Ta$_2$Li$_2$SeTe$_3$ (space group P3m1) | HSE06 | calculated energy band gap 0.92 eV
N (space group P2$_1$) | HSE06+D3 | calculated minimum vertical band gap 9.547 eV [experimental value: N2 (Pa-3): optical gap = 8.5 eV (film, 6 K, VUV absorption)]
CTe$_2$ (space group P4$_2$/mnm) | HSE06+D3 (remark: doubtful: two programs disagree under rVV10) | calculated energy band gap 1.67 eV
ZrSSe (space group P6$_3$mc) | rev-vdW-DF2 | directionally averaged hole effective mass (harmonic mean) 0.310 m0 | Hill shear modulus 20.39 GPa | Young's modulus (Voigt–Reuss–Hill average) 51.12 GPa | C11 118.8 GPa | C12 25.77 GPa
AlLaSiO (space group P6$_3$mc), under 2.5 GPa pressure | HSE06 | calculated minimum vertical band gap 1.550 eV | directionally averaged hole effective mass (harmonic mean) 0.611 m0
akimotoite (MgSiO$_3$) | HSE06 | cell volume per atom 8.7 Å3/atom [experimental value: volume = 8.75 Å³/atom (diffraction)]
barium cobalt silicide BaCo$_2$Si (space group P6$_3$/mmc), ε$_{biax}$ = -2.4% in the (0001) plane | HSE06 | calculated energy band gap 0.00 eV
indium manganese vanadium fluoride InMnVF$_6$ (space group P312), -3.6% uniaxial strain parallel to [11$\bar{2}$0] | PBEsol | magnetic moment 0.78 μB per atom
iron aluminum silicide Fe$_{14}$AlSi (space group Cmmm) | PBEsol+DMFT | largest screened d-shell local moment in the paramagnetic phase 2.029 μ_B | max. d-shell μ$_{inst}$ 2.432 μ_B
C16H10ZnN4O2 (space group P-1), +2.4% uniaxial strain along [100], other dimensions held | rVV10 (remark: doubtful) | directionally averaged hole effective mass (harmonic mean) 2.861 m0
lithium cadmium indium selenide LiCd$_2$InSe$_4$ (space group I$\bar{4}$2m), ε$_{biax}$ = +1.5% in the (001) plane | r2SCAN | directionally averaged hole effective mass (harmonic mean) 0.425 m0 | energy relative to the unstrained structure 1.419 meV per atom | mean in-plane stress σ$_∥$ (positive = tensile) 0.546 GPa
scandium oxide Sc$_4$O (space group Cmce) | PBEsol | formation energy -1.22 eV atom⁻¹
indium silver cobalt antimonide In$_3$Ag$_2$Co$_2$Sb$_3$ (space group P3m1), in the In$_3$Cu$_2$Co$_2$Sb$_3$ lattice | PBEsol | C33 190.0 GPa | C44 53.24 GPa | Voigt-Reuss-Hill Poisson ratio ν$_{VRH}$ 0.377 | polycrystalline longitudinal sound velocity 4.409 km/s | polycrystalline shear wave velocity 1.961 km/s | Debye characteristic temperature from elastic data 247.2 K
Ta3Sn (space group Pm-3n), +2% biaxial strain in the (110) plane, other dimensions held | PBEsol | calculated energy band gap 0.00 eV [experimental value: unstrained Ta3Sn (A15, Pm-3n): band gap = 0 eV (a metal, no gap)]
Cs2KGaF6 (space group Fm-3m), +1% uniaxial strain along [001] | HSE06 | cell volume per atom 18.7 Å3/atom
Sr-Ir-Co compound SrIrCo (space group Imma) | SevenNet-0 (machine-learned potential) | softest optical mode frequency at q = 0 (negative if unstable) -60.04 1/cm